First-principles data

With r2SCAN, we obtain for La2TaVO8 (I-4m2) a volume of 15.9 Å³/atom.
With r2SCAN, we obtain for cubic BaMoO₃ (+1% uniaxial strain along [001]) a volume of 13.2 Å³/atom.
Calculations on WRuCu₂ (Ama2) with r²SCAN+D3(BJ)-ATM yield a volume of 13.1 Å³/atom.
With SevenNet-0 (machine-learned potential), we obtain for GaB₂P₃ (P3m1) (at 8 GPa) a volume of 13.3 Å³/atom.
Calculations on Mg₂PtZn (Fm3̄m) with SCAN+rVV10 yield a volume of 15.4 Å³/atom.
With PBEsol, we obtain for Ta₄Nb₃ (P6/mmm) (-2.4% biaxial strain in the (0001) plane) a volume of 17.5 Å³/atom.
Calculations on Ni2In-type MnCoGe with HISS yield a volume of 13.4 Å³/atom.
Calculations on ordered Rb₀.₈Na₀.₂H (R3̄m) with PBEsol yield a volume of 23.4 Å³/atom.
With MACE-MPA-0+D3(BJ) (machine-learned potential), we obtain for Li2H6PtO6 (P-3) (-0.75% biaxial strain in the (0001) plane) a volume of 7.4 Å³/atom.
With MS-PBEl, we obtain for NiAl₂ (Fm3̄m) a volume of 15.1 Å³/atom.
With rVV10, we obtain for BP (P6₃/mmc) a volume of 17.7 Å³/atom. In experiments on BP (F-43m), the volume is 11.68 Å³/atom (diffraction).
With r2SCAN, we obtain for Ba₂AlNi₃Ge₄ (C222) a volume of 20.8 Å³/atom.
With HSE06, we obtain for Co2HfGa (P4/mmm) (+1.5% biaxial strain in the (001) plane) a volume of 13.6 Å³/atom.
Calculations on BaMnGe (P4/nmm) (at 3 GPa) with PBEsol yield a volume of 21.8 Å³/atom. When BaMnGe (P4/nmm) at ambient pressure is measured, the volume is 26.73 Å³/atom (diffraction).
Calculations on ZrNb₂Mo (P4/mmm) with LAK yield a volume of 19.5 Å³/atom.
Calculations on LaRu₂Si₂N (I4/mmm) with PBEsol yield a volume of 15.8 Å³/atom.
Calculations on Pb₄ZnS₅ (R3̄m) with PET-MAD-S 1.6 (machine-learned potential) yield a volume of 24.4 Å³/atom.
Calculations on half-Heusler TaFeSb (F4̄3m) (+0.8% biaxial strain in the (111) plane) with PET-OMat-S (machine-learned potential) yield a volume of 17.7 Å³/atom.
With r²SCAN+D3(BJ), we obtain for In₂AlBAs₄ (Amm2) a volume of 22.7 Å³/atom.
Calculations on Ca₂AgAlTe₄ (I4̄2m) with PET-OMAD-S (machine-learned potential) yield a volume of 36.1 Å³/atom.
Calculations on SrCuSb (P6₃/mmc) with HSE06 yield a volume of 26.3 Å³/atom.
With r²SCAN+rVV10, we obtain for Zr₃Si₃N₈ (R3̄m) a volume of 10.9 Å³/atom.
Calculations on ZrPdSn (F4̄3m) (-1% biaxial strain in the (111) plane) with HSE06 yield a volume of 21.0 Å³/atom. In experiments on unstrained ZrPdSn (F-43m), the volume is 21.05 Å³/atom (diffraction).
Calculations on Sn₂S₃ (R3̄m) with SCAN+rVV10 yield a volume of 23.3 Å³/atom. Experiment gives Sn2S3 (Pnma) a volume of 23.34 Å³/atom (diffraction).